Simulation summary

ωB97M-V/C-PCM//B3LYP-D4 predicts that the aqueous cleavage of the Ga-P bond of Ga(OH)2(H2O)-PH2 (a cluster model of GaP) by water (2 further explicit waters, in pure water, hydrolysis) (remark: this method missed its lab check; in ωB97M-V/SMD it lies below a neighboring minimum, so is no barrier from that side; includes the metal's uptake of water; the metal may hold too few waters) has a ΔG of TS2 vs. separated reactants (Ga–P cleavage, 25 °C) of -3.3 kJ/mol.
r2SCAN with spin–orbit coupling predicts that orthorhombic Pd3Te2 (Cmcm, orthorhombic) (r2SCAN-relaxed structure, a < c < b) has a ballistic conductance per unit area across the (111) plane of 0.583 ×10¹⁵ S/m².
harmonic transition-state theory on rev-vdW-DF2 predicts that the reaction RuO3* → RuO2* + O* on Ru(0001) precovered with 5.9 N per nm² (1.02 nm² cell) (remark: this method missed its lab check on clean surfaces' barriers) has a log10 k_f(200 °C) in s⁻¹ of 10.9, a log10 k_f(300 °C) in s⁻¹ of 11.2, a log10 k_f(400 °C) in s⁻¹ of 11.5 and a common logarithm of the rate constant of the back reaction in s⁻¹ per site, at 300 °C and unit coverages of 7.7.
HSE06 on r2SCAN+rVV10 geometries gives V_N at a (21-30) 180° domain wall in wurtzite GaN (IDB*, kink density 1 per 2.5 cells, wall displacement via kink migration, charge +3, wall coverage one defect per 87 Å²) (remark: not checked against measurements; one structure has almost no gap; an electronic state is unsure; uncorrected for its images' field, which can attract the wall) an E_a for the wall step through the defect, easier direction of 0.476 eV, an energy barrier for the domain wall to step through the defect in the harder direction of 0.491 eV, an overall energy barrier for the domain wall to pass the defect, easier direction of 2.329 eV and an overall energy barrier for the domain wall to pass the defect, harder direction of 2.731 eV.
r2SCAN+rVV10//rev-vdW-DF2 predicts that CH2C(O)O_ads on molybdenum (110) (remark: the same calculation in rev-vdW-DF2 missed its lab check) has a formation energy E_f with respect to gaseous CH4, H2O and H2 of 0.75 eV.
transition-state theory on rev-vdW-DF2//r2SCAN+rVV10 gives RuO4 adsorbed on a full inhibitor layer of octylphosphonic acid (bound by OctPO3H2 + OH* → PC8H18O3* + H2O; 4.1 per nm²), less one molecule per cell, on amorphous SiO2 with 4.1 OH per 100 Å² of surface (1.45 nm² supercell, gas pressure 10 Pa) (remark: not checked against measurements; one patch of a glass that a learned potential made; the reference layer relaxed to a lower form; the slab has a lower form; with estimated vibrations) a log10 θ_eq of the intact molecule at 250 °C, neglecting reactions of -7.7.
RPBE predicts that orthorhombic CaAg (Cmcm, orthorhombic) (lattice constants a < c < b) has a cell parameter a of 4.156 Å, a unit-cell parameter b of 11.612 Å and a lattice constant c of 4.768 Å. As measured, CaAg (Cmcm) has a = 4.058, b = 11.457, c = 4.654 Å (diffraction, on the paper's own axes).
r2SCAN on r2SCAN+rVV10 geometries predicts that a C atom (bonded to 2 H, N and C; one of 2 alike) of gaseous trimethyl(pyrrolidino)silane (SiMe3(NC4H8)) (isolated-molecule calculation) has a Bader atomic charge q(C) in the electronic ground state of 0.39 e and a C Bader charge (core-hole state, incl. hole charge) of -0.74 e.
DFT-r2SCAN predicts that the P self-interstitial in zincblende indium phosphide (F-43m, cubic) (net charge +1 e) (remark: such values missed their lab check, which had only other elements; one k-point can split like atoms by about 0.3 eV) has an initial-state In 3d core-level binding-energy shift relative to the perfect crystal, averaged over 2 atoms 4.0 Å from the defect center of 0.54 eV, an initial-state In 3d core-level binding-energy shift relative to the perfect crystal, averaged over 2 atoms 4.2 Å from the defect center of 0.16 eV, an initial-state In 3d core-level binding-energy shift relative to the perfect crystal, averaged over 2 atoms 4.4 Å from the defect center of 0.16 eV, a defect-induced change in the 3d binding energy of one indium atom 4.5 Å from the center of the defect (initial-state model, relative to the perfect crystal) of 0.36 eV, an initial-state In 3d core-level binding-energy shift relative to the perfect crystal, averaged over 2 atoms 4.6 Å from the defect center of 0.25 eV and an initial-state P 2p core-level binding-energy shift relative to the perfect crystal, averaged over 2 atoms 4.6 Å from the defect center of 0.23 eV.
rev-vdW-DF2 predicts that an adlayer of CO on Si-terminated C54-TiSi2(111) (1.36 nm² cell) (remark: the surface itself rearranges) has a work function Φ at 8.8 nm⁻² of 5.67 eV, an average Bader charge per adsorbate at a coverage of 8.8 nm⁻² of -0.44 e, a work function Φ at 11.0 nm⁻² of 5.54 eV, an average Bader charge per adsorbate at a coverage of 11.0 nm⁻² of -0.48 e, a work function Φ at 13.2 nm⁻² of 5.29 eV and an average Bader charge per adsorbate at a coverage of 13.2 nm⁻² of -0.59 e.
HSE06 ΔSCF predicts that a Hf atom (bonded to 6 O at 1.95 to 2.63 Å; 2.8 Å into the amorphous HfO2 from the interface) in a stack of HfO2/Ge(001) (remark: atoms' shifts narrowly missed their lab check; one small model of the interface; the frozen core made Hf's shifts 21% too large in test molecules) has a Hf 4f core-electron binding energy shift (ΔCEBE), with the a-HfO2 interior average set to zero of -0.20 eV.
r2SCAN with HSE06 band edges predicts that Er on In's site in ZnInGaO4 (R3m) (with the pure elements as reservoirs) (remark: the guest's 4f shell is frozen; not checked against measurements) has a formation energy with the Fermi level at midgap of -4.59 eV and a most stable charge state with the Fermi level at midgap of 0.00 e.
ωB97M-V//ωB97X-D3(BJ) predicts that gaseous CoCl(PH3) (name: chloro(phosphine)cobalt) (remark: not checked against measurements) has an IE_ad of 7.69 eV.
HSE06 on r2SCAN geometries gives the (0001) intrinsic stacking fault with ...ABABCBCB... stacking in hexagonal indium nitride (P63mc, hexagonal) (2% biaxial compressive strain in the plane) an electron potential-energy step across the fault, towards the cation face of -0.081 eV.
r2SCAN+rVV10 predicts that F-containing amorphous HfO2 (restructured, HF uptake of 5.0 molecules nm⁻²) (periodic surface cell, 1.20 nm² in area) (remark: a rebuilt layer, which a real surface needn't reach; one patch of a glass that a learned potential made) has an energy of the highest occupied electronic state in the slab's upper half, with the vacuum level at zero of -8.29 eV and an E_LUMO − E_vac for the upper half of the slab of -3.11 eV.
HSE06 on r2SCAN geometries predicts that an O atom (bonded to 3 In and 1 Zn; 3.10 Å from the defect) at an O vacancy holding one H (charge -1; as H on metal; the missing O was bonded to 1 In, 1 Ga and 2 Zn; nearest metals Zn at 1.6 Å, In at 2.0 Å, In at 2.2 Å, Zn at 2.3 Å and Ga at 3.0 Å) in amorphous In-Ga-Zn oxide (In:Ga:Zn = 4:2:3) (remark: such values missed their lab check; a learned potential made the glass; it may ionize in a larger cell; metals trap two of the electrons, and in HSE06 such forms are almost never as stable as charge +1) has a ¹⁷O quadrupolar coupling constant C_Q of 2.81 MHz.
LAK on r2SCAN geometries predicts that an O atom (of a hydroxyl; neighbours Zn at 1.97 Å (which has 4 O), Zn at 2.07 Å (4 O), Zn at 2.15 Å (4 O); H at 1.006 Å; 1.01 Å from the defect) at interstitial H (charge +1; as a hydroxyl; nearest metals Zn at 2.4 Å, Zn at 2.5 Å, Zn at 2.6 Å, In at 2.7 Å and Zn at 2.8 Å) in amorphous In-Zn oxide (In:Zn = 1:3) (remark: such values missed their lab check; a learned potential made the glass; includes a lasting rearrangement of the glass) has a ¹⁷O quadrupolar coupling constant C_Q of -4.47 MHz and an EFG asymmetry parameter η of 0.35.
r2SCAN+rVV10//rev-vdW-DF2 gives the reaction Co(CH3CH(CH2)CH3)Cl* + H* → CoCl* + CH3CH(CH3)CH3* on Al/Co-terminated CoAl(110) (remark: this method puts whole depositions too far uphill; the energy of spin polarization is rev-vdW-DF2's; the program warned about an electronic state; the slab's lower magnetic state isn't used) a reaction energy with each species adsorbed separately of 0.15 eV.
HSE06 ΔSCF on r2SCAN+rVV10 geometries gives a surface Al atom (bonded to 5 O; 3.2 Å below the surface's top heavy atom; one of 3 alike) of a-Al2O3 functionalized with OH at 7.2 groups/nm² (remark: one small patch, and a learned potential made the glass; the surface is metastable, as it has a lower form) an Al 2p3/2 core-level shift with respect to the substrate line of 0.65 eV.
PBEsol + Boltzmann transport with a constant mean free path gives SrPt2Cd4 (P42/mnm) (r2SCAN structure) (remark: not checked against measurements) an orbital magnetoresistance with the field perpendicular to the current (three-axis average, field × mean free path = 100 T nm) of 4.2 %, an orbital magnetoresistance with the field perpendicular to the current (three-axis average, field × mean free path = 1000 T nm) of 75 %, an orbital magnetoresistance with field parallel to current (average of three axes, B times mean free path = 100 T nm) of 1.5 % and an orbital magnetoresistance with field parallel to current (average of three axes, B times mean free path = 1000 T nm) of 23 %.
r2SCAN+rVV10//rev-vdW-DF2 predicts that the reaction H2* → 2 H* on Cu(111) (remark: the same calculation in rev-vdW-DF2 missed its lab check) has a barrier height from the adsorbed reactant to the transition state of 0.33 eV and a transition-state energy relative to the gas-phase reactant of 0.29 eV.
harmonic transition-state theory on r2SCAN+rVV10//rev-vdW-DF2 predicts that the reaction cyclo[CH2CH2CH2CHCH]* → cyclo[CH2CH2CHCHCH]* + H* on Si-terminated hexagonal MoSi2(10-11) (remark: the same calculation in rev-vdW-DF2 missed its lab check on barriers; a much lower path may exist) has a log10 k_f(200 °C) in s⁻¹ of -2.6, a log10 k_f(300 °C) in s⁻¹ of 0.2, a log10 k_f(400 °C) in s⁻¹ of 2.2, a common logarithm of the rate constant of the back reaction in s⁻¹ per site, at 300 °C and unit coverages of 3.6 and a log10 of the reaction probability per gas-surface collision at 300 °C of -3.7.
r2SCAN on r2SCAN+rVV10 geometries predicts that an I atom (bonded to 2 Ru of the surface) of reacted HI (split into I (on Ru) and H (on Ru)) on bare, unpassivated (110) RuAl (adsorbate coverage of 1.00 per nm²) (remark: other products may be lower) has a Bader atomic charge q(I) in the electronic ground state of -0.29 e, an I Bader charge (core-hole state, incl. hole charge) of 0.01 e and a screening electrons gained by the adsorbate with the core hole (Bader count, which overstates charge transfer) of 0.71.
r2SCAN+rVV10 predicts that tetragonal (P42/nmc) ZrO2 with Gd on 6.25% of the cation sites and Nb on 6.25% of the cation sites (stress-free, one quasi-random Zr28Gd2Nb2O64 cell) has a volume per cation site of 33.89 Å³.